Simulation summary

Compound, Symmetry, Theory, Computed bandgap energy [eV], measured
titanium oxide TiO2, Pmmn, DD-r²SCANH, 5.09, TiO2 (phase not stated): band gap = 3.0 eV (298 K)
LiBaBr3, Ama2, HSE06, 5.19, -
barium lanthanum niobium oxide Ba2LaNbO6, P21/c, HSE06, 4.59, -
BaCaTi2O6, Pmc21, G0W0 with spin-orbit coupling, 4.09, -
zirconium cadmium carbide Zr3CdC, Pm-3m, r2SCAN, 0.00, -
zirconium bromide ZrBr4, P2/c, DD-r²SCANH with spin-orbit coupling, 4.76, -
lead hafnium titanium oxide Pb2HfTiO6, P4mm, HSE06, 3.50, -
copper iodide CuI, R-3m, HSE06, 2.20, CuI (F-43m): band gap = 2.95 eV
layered hexagonal AlN, -, HSE06, 4.77, "AlN (phase not stated): band gap = 6.2 eV (extrapolated to 0 K, Varshni fit)"
hexagonal BaTiO3, -, HSE06, 3.32, BaTiO3 (P4mm): band gap = 3.3 eV (n-type)
sodium mercury phosphide Na4HgP2, R-3m, HSE06, 1.58, -
MgGaAlSe4, I-4, GW (G₀W₀@r²SCAN), 3.92, -